First-principles data

HfZr2SiO8 in Pmmm was studied in rSCAN, where its calculated minimum direct band gap equals 2.215 eV. Within PET-OMat-S (machine-learned potential), Na2CaNI in P4/mmm is found to have a K0 of 32 GPa. When PtSi (Pnma) is measured, a = 5.577 Å (diffraction, on the paper's own axes). When unstrained PtSi (Pnma) is measured, the density is 12.4 g/cm³ (300 K). Within r²SCAN, MnP-type PtSi (ε_biax = -2.4% in the (001) plane) is found to have a length of lattice vector a of 5.486 Å, a lattice parameter b of 3.527 Å, a cell parameter along the c axis of 6.087 Å, a density of 12.59 g/cm3, an average distance from each atom to its closest neighbor of 2.410 Å and a min. Pt–1NN distance of 2.410 Å. Within PBE, ordered In0.5Al0.5YN2 in P-4m2 is found to have a density of 5.123 g/cm3, an average distance from each atom to its closest neighbor of 2.136 Å, a length of lattice vector a of 3.736 Å, a cell parameter along the c axis of 8.722 Å and an average of the 4 shortest interatomic distances from the Y site of 2.257 Å. Within r²SCAN, HfZrNbN3 in P3m1 ((0001) in-plane biaxial strain of +2.4%, no out-of-plane cell relaxation) is found to have an average DOS within approximately ±0.2 eV of the Fermi level of 0.348 states/eV per atom, a strain energy Es of 24.43 meV per atom and a mean in-plane normal stress in the tension-positive convention of 13.79 GPa. ordered Ba0.5Sr0.5TiO3 in P4mm (ε_biax = -2% in the (110) plane) was studied in PBEsol, where its length of lattice vector a equals 3.914 Å, its cell parameter along the c axis equals 7.785 Å, its density equals 5.805 g/cm3, its average distance from each atom to its closest neighbor equals 2.097 Å, its min. O–1NN distance equals 1.908 Å and its distance from oxygen to the furthest atom in its first coordination sphere equals 1.980 Å. Ta3VO10 in P-4 was studied in PBE, where its ΔHf equals -2.7 eV atom⁻¹. A sheet of MnBiSbTe4 (+2.4% biaxial strain in its plane) was studied in HSE06, where its magnetic moment per atom equals 0.7 Bohr magnetons per atom. In the lab, GeTe (R3m) shows a shear modulus of 23.4 GPa (ultrasonic pulse-echo time of flight), a Young's modulus of 50.9 GPa (resonant ultrasound spectroscopy at room temperature) and a Poisson's ratio of 0.27 (resonant ultrasound spectroscopy at room temperature). In the lab, GeTe (rhombohedral, R3m) shows a longitudinal speed of sound of 3.384 km/s (ceramic, 300 K, ultrasonic flaw detector). Within rVV10, cubic GeTe is found to have a Hill shear modulus of 37.86 GPa, an aggregate Young's modulus Y (VRH) of 89.51 GPa, an energy relative to the R3m phase of 25.86 meV per atom, a νH of 0.182 and a polycrystalline longitudinal sound velocity of 4.071 km/s. InGaAlAs3 in P3m1 was studied in LDA (remark: doubtful: the gap is so narrow that the bands may be crossed or inverted), where its calculated band gap equals 0.1 eV. Within PBE, Zr3Sn3N8 in R-3m (remark: doubtful) is found to have a hole effective mass (harmonic mean over directions) of 0.993 m₀. Within SevenNet-0 (machine-learned potential), Fe2Sb in P4/nmm (remark: doubtful: it relaxed to a cell whose proportions differ from the given one's by over 8%) is found to have a ΔHf of 0.0 eV atom⁻¹. Within PBEsol, Rb12IClBr10 in C2/m (at p = 4.5 GPa) (remark: doubtful) is found to have a hole effective mass (harmonic mean over directions) of 0.979 m₀. Cu2AsBr in P3m1 was studied in PBE+D3(BJ), where its average volume per atom equals 20 Å³/atom. Within LAK, a sheet of ZnGeBr5Cl (remark: doubtful) is found to have an electron affinity of 5.1 eV. Within PBE+U, KSr3V4O12 in P2 is found to have a ΔHf of -2.8 eV atom⁻¹. When LaAlO3 (R-3c) is measured, the band gap is 5.6 eV (perovskite). rhombohedral LaAlO3 in R-3c was studied in PBE, where its calculated band gap equals 4.0 eV. ordered Zn0.5Hg0.5S0.5Te0.5 in Pmm2 was studied in PET-OMat-S+D3(BJ) (machine-learned potential), where its average volume per atom equals 27 Å³/atom. Within r²SCAN0, ordered BaZr0.5Hf0.5O3 in P4/mmm is found to have a calculated band gap of 6.0 eV. InAl2Sb2As in P3m1 (at 6 GPa) was studied in PET-OMat-S (machine-learned potential), where its average volume per atom equals 27 Å³/atom. A sheet of HgZnCl4 was studied in PBE, where its electron affinity equals 5.0 eV. Within PBEsol, rock-salt ScS in Fm-3m (remark: without LO-TO splitting) is found to have a highest optical phonon frequency at Γ of 325 cm-1. HfPtSe2Te2 in P2/m was studied in PBEsol, where its ΔHf equals -0.6 eV atom⁻¹. Within PBE+D3(BJ), ordered W0.25Mo0.75S2 in P-6m2 is found to have an average volume per atom of 17 Å³/atom.